At the PBE level, SrAuSi3 (space group I4mm) shows a sound velocity, longitudinal of 4.66 km/s, a transverse elastic wave velocity of 2.53 km/s and a Debye characteristic temperature of 310 K. In experiments on it, the Debye temperature is 410 K (BaNiSn3 type, polycrystal, calorimetric, specific heat). According to r2SCAN+rVV10, perovskite SmCrO3 has a sound velocity, longitudinal of 6.79 km/s, a transverse elastic wave velocity of 3.70 km/s and a Debye characteristic temperature of 548 K. At the AM05 level, Nd3Ni13B2 (space group P6/mmm) shows a sound velocity, longitudinal of 5.54 km/s, a transverse elastic wave velocity of 2.99 km/s and a Debye characteristic temperature of 425 K. When Nd3Ni13B2 (P6/mmm) is measured, the Debye temperature is 285.9 K (from data over 0.3-300 K). At the r2SCAN+D3 level, Er3Al5O12 garnet shows a sound velocity, longitudinal of 7.39 km/s, a transverse elastic wave velocity of 4.26 km/s and a Debye characteristic temperature of 643 K. Experimentally, it has a Debye temperature of 630 K. At the BLYP level, cubic SrF2 shows a sound velocity, longitudinal of 5.06 km/s, a transverse elastic wave velocity of 2.76 km/s and a Debye characteristic temperature of 355 K. Measurements on it find a longitudinal speed of sound of 5.21 km/s (fluorite, polycrystal), a transverse speed of sound of 2.852 km/s (260 K, Hill average of single-crystal elastic constants) and a Debye temperature of 380 K (from elastic constants, ultrasonic elastic constants at low temperature). At the revPBE+D3 level, YGG (Y3Ga5O12) shows a sound velocity, longitudinal of 6.85 km/s, a transverse elastic wave velocity of 3.78 km/s and a Debye characteristic temperature of 551 K. In experiments on it, the Debye temperature is 584.5 K (garnet). At the MS2 level, CdSiP2 (space group I-42d) shows a sound velocity, longitudinal of 5.97 km/s, a transverse elastic wave velocity of 3.26 km/s and a Debye characteristic temperature of 389 K. In the lab, CdSiP2 (I-42d) shows a Debye temperature of 282 K (chalcopyrite). According to revTPSS, alpha-CsCl (space group Pm-3m) has a sound velocity, longitudinal of 2.67 km/s, a transverse elastic wave velocity of 1.57 km/s and a Debye characteristic temperature of 156 K. In the lab, CsCl (Pm-3m) shows a longitudinal speed of sound of 2.82 km/s (CsCl type, 286 K, Hill average from single-crystal constants, ultrasonic pulse), a transverse speed of sound of 1.576 km/s (CsCl type, 293 K, Hill average from single-crystal constants, ultrasonic pulse) and a Debye temperature of 168 K (CsCl structure, from elastic constants, near 0 K). At the vdW-DF3-opt2 level, rhombohedral Sb2Te3 (space group R-3m) shows a sound velocity, longitudinal of 3.23 km/s, a transverse elastic wave velocity of 1.89 km/s and a Debye characteristic temperature of 187 K. In experiments on it, the longitudinal speed of sound is 2.95 km/s (polycrystal, 300 K, resonant ultrasound), the transverse speed of sound is 1.75 km/s (polycrystal, 300 K, resonant ultrasound) and the Debye temperature is 160 K (approximate value). According to PBE, blue bronze K3Mo10O30 has a sound velocity, longitudinal of 4.39 km/s, a transverse elastic wave velocity of 2.57 km/s and a Debye characteristic temperature of 295 K. In experiments on K0.30MoO3 (alloy, C2/m), the Debye temperature is 320 K (calorimetric, low-temperature specific heat). According to PBEsol, fluorite-type LuH2 has a sound velocity, longitudinal of 4.33 km/s, a transverse elastic wave velocity of 2.53 km/s and a Debye characteristic temperature of 382 K. As measured, it has a Debye temperature of 361 K. According to revPBE, LiNbO3-type LiTaO3 has a sound velocity, longitudinal of 5.42 km/s, a transverse elastic wave velocity of 3.24 km/s and a Debye characteristic temperature of 478 K. When LiTaO3 (R3c) is measured, the longitudinal speed of sound is 6.19 km/s, the transverse speed of sound is 3.6 km/s and the Debye temperature is 452 K (single crystal, diffraction). At the revPBE level, layered LiVO2 (space group R-3m) shows a sound velocity, longitudinal of 7.24 km/s, a transverse elastic wave velocity of 4.20 km/s and a Debye characteristic temperature of 657 K. At the LDA level, CrB-type NbB (space group Cmcm) shows a sound velocity, longitudinal of 8.60 km/s, a transverse elastic wave velocity of 5.26 km/s and a Debye characteristic temperature of 776 K. In experiments on it, the Debye temperature is 566 K (0 K). According to BLYP, rutile MnF2 (space group P4_2/mnm) has a sound velocity, longitudinal of 5.62 km/s, a transverse elastic wave velocity of 2.72 km/s and a Debye characteristic temperature of 371 K. Measurements on it find a longitudinal speed of sound of 5.742 km/s (rutile, 293 K, Hill average of single-crystal constants, pulse ultrasonic), a transverse speed of sound of 2.764 km/s (rutile, 293 K, Hill average of single-crystal constants, pulse ultrasonic) and a Debye temperature of 397.6 K (rutile, 298 K, from elastic constants, from Hill average sound velocities at room temperature, resonance). According to BLYP, A15 V3Ir has a sound velocity, longitudinal of 5.94 km/s, a transverse elastic wave velocity of 3.23 km/s and a Debye characteristic temperature of 441 K. As measured, it has a Debye temperature of 460 K (calorimetric, specific heat). At the rVV10 level, γ-Si3N4 shows a sound velocity, longitudinal of 12.4 km/s, a transverse elastic wave velocity of 7.89 km/s and a Debye characteristic temperature of 1248 K. Experimentally, it has a longitudinal speed of sound of 12.55 km/s (cubic spinel (gamma), ceramic, Brillouin scattering) and a transverse speed of sound of 7.84 km/s (cubic spinel (gamma), ceramic, Brillouin scattering). Experimentally, Si3N4 (phase not stated) has a Debye temperature of 1248 K. According to PBEsol, BaFe2Se3 (space group Pnma) has a sound velocity, longitudinal of 3.39 km/s, a transverse elastic wave velocity of 1.86 km/s and a Debye characteristic temperature of 213 K. As measured, it has a Debye temperature of 205 K (orthorhombic, double chains of edge-sharing FeSe4 tetrahedra, single crystal, calorimetric, heat capacity). At the vdW-DF3-opt2 level, Nb2AlC MAX phase shows a sound velocity, longitudinal of 7.24 km/s, a transverse elastic wave velocity of 4.27 km/s and a Debye characteristic temperature of 576 K. When Nb2AlC (P63/mmc) is measured, the longitudinal speed of sound is 7165 m/s (211 MAX phase), the transverse speed of sound is 4.31 km/s (by ultrasonic pulse echo, on a polycrystal) and the Debye temperature is 577 K (polycrystal, from elastic constants, ultrasonic speeds of sound). According to PBE+D3, monoclinic GaTe has a sound velocity, longitudinal of 2.93 km/s, a transverse elastic wave velocity of 1.72 km/s and a Debye characteristic temperature of 175 K. As measured, it has a Debye temperature of 158 K (monoclinic). According to r2SCAN, cubic ZnS has a sound velocity, longitudinal of 5.55 km/s, a transverse elastic wave velocity of 2.96 km/s and a Debye characteristic temperature of 361 K. In the lab, it shows a longitudinal speed of sound of 5.31 km/s (sphalerite, mean value for mineral), a transverse speed of sound of 2.56 km/s (sphalerite) and a Debye temperature of 315 K (cubic, 300 K). At the AM05 level, spinel HgCr2Se4 shows a sound velocity, longitudinal of 3.94 km/s, a transverse elastic wave velocity of 1.92 km/s and a Debye characteristic temperature of 228 K. Measurements on it find a Debye temperature of 540 K (spinel, high temperature range). According to optB88-vdW, ZnWO4 (space group P2/c) has a sound velocity, longitudinal of 5.30 km/s, a transverse elastic wave velocity of 2.59 km/s and a Debye characteristic temperature of 383 K. At the AM05 level, PtTe (space group R-3m) shows a sound velocity, longitudinal of 2.83 km/s, a transverse elastic wave velocity of 1.48 km/s and a Debye characteristic temperature of 170 K. According to revPBE+D3, LaPd2As2 (space group I4/mmm) has a sound velocity, longitudinal of 4.54 km/s, a transverse elastic wave velocity of 2.31 km/s and a Debye characteristic temperature of 289 K. Experiment gives it a Debye temperature of 261 K (ThCr2Si2 type, collapsed tetragonal, calorimetric). At the PBE level, ZrSiS (space group P4/nmm) shows a sound velocity, longitudinal of 7.06 km/s, a transverse elastic wave velocity of 4.24 km/s and a Debye characteristic temperature of 538 K. According to vdW-DF3-opt2, zinc-blende GaSb (space group F-43m) has a sound velocity, longitudinal of 3.98 km/s, a transverse elastic wave velocity of 2.32 km/s and a Debye characteristic temperature of 246 K. Experiment gives it a longitudinal speed of sound of 4.3 km/s, a transverse speed of sound of 2.52 km/s and a Debye temperature of 265 K (bulk value). According to RPBE, CsCl-type CsI (space group Pm-3m) has a sound velocity, longitudinal of 1.69 km/s, a transverse elastic wave velocity of 0.889 km/s and a Debye characteristic temperature of 70.1 K. In the lab, CsI (Pm-3m) shows a longitudinal speed of sound of 2.225 km/s (CsCl type, 286 K, Hill average of single-crystal elastic constants, ultrasonic pulse), a transverse speed of sound of 1.267 km/s (CsCl structure, polycrystal, derived from elastic constants and density, VRH average) and a Debye temperature of 102 K. According to rev-vdW-DF2, Cs2CuCl4 (space group Pnma) has a sound velocity, longitudinal of 2.48 km/s, a transverse elastic wave velocity of 1.19 km/s and a Debye characteristic temperature of 123 K. According to vdW-DF-cx, beta-brass (CuZn) has a sound velocity, longitudinal of 4.56 km/s, a transverse elastic wave velocity of 2.02 km/s and a Debye characteristic temperature of 255 K. Experimentally, it has a Debye temperature of 288 K (from elastic constants, low-temperature elastic constants). At the RPBE level, Cr3Ir (space group Pm-3n) shows a sound velocity, longitudinal of 5.49 km/s, a transverse elastic wave velocity of 3.07 km/s and a Debye characteristic temperature of 429 K. Experimentally, Cr3Ir (Pm-3n) has a Debye temperature of 449 K (A15). At the revTPSS level, tetragonal TlSe (space group I4/mcm) shows a sound velocity, longitudinal of 2.35 km/s, a transverse elastic wave velocity of 1.34 km/s and a Debye characteristic temperature of 145 K. In the lab, TlSe (I4/mcm) shows a Debye temperature of 180 K (tetragonal).